Simulation summary

| Crystal | Symmetry | Method | Cell volume per atom [A^3/atom] | measured |
|---|---|---|---|---|
| orthorhombic chromium monoboride | - | AM05 | 8.1 | volume 8.55 Å³/atom (diffraction) |
| T′-Nd2CuO4 | I4/mmm | r²SCANh | 13.6 | volume 13.53 Å³/atom (diffraction) |
| willemite (zinc orthosilicate) | - | r²SCAN0 | 12.2 | volume 12.46 Å³/atom (diffraction) |
| L12 ZrRh3 | Pm-3m | AM05 | 14.8 | volume 14.68 Å³/atom (diffraction) |
| dicobalt boride | #140 | r²SCAN+rVV10 | 8.5 | volume 8.85 Å³/atom (diffraction) |
| cochromite (cobalt(II) chromite) | - | BLYP | 10.8 | volume 10.34 Å³/atom (diffraction) |
| palladium thiophosphate | #164 | LDA | 21.6 | volume 22.54 Å³/atom (diffraction) |
| C15 GdIr<sub>2</sub> | - | LAK | 18.6 | volume 17.93 Å³/atom (diffraction) |